According to r2SCAN+rVV10, Tl₅GeTe₄Br₂ in Amm2 has a volume of 36 Å³ per atom. At the r2SCAN level, Al₂PtCo in P4/mmm shows a volume of 13 Å³ per atom. Experimentally, LiAlSi (F-43m) has a volume of 17.38 Å³/atom (diffraction). At the r2SCAN level, LiAlSi in F-43m shows a volume of 17 Å³ per atom. According to r2SCAN, Nb₃ZnBa₄O₁₂ in Im-3m has a volume of 14 Å³ per atom. At the r2SCAN level, Zn₂Rh₄MnHf in P4/mmm shows a volume of 14 Å³ per atom. At the r2SCAN level, IrPdBiO₆ in P4₂nm shows a volume of 12 Å³ per atom. According to r2SCAN, Zn₃Rh₄W in P4/mmm has a volume of 14 Å³ per atom. According to r2SCAN, SnAg₅Y₆ in Immm has a volume of 24 Å³ per atom. At the r2SCAN level, Al₃Zn₄Ca₂ in Cmce shows a volume of 19 Å³ per atom. According to r2SCAN, OsNaF₆ in Fm-3m has a volume of 18 Å³ per atom. At the r2SCAN+U level, Al₂FeTeO₈ in Cmmm shows a volume of 9 Å³ per atom. According to r2SCAN, KBa4Np3O12 in Im-3m has a volume of 17 Å³ per atom.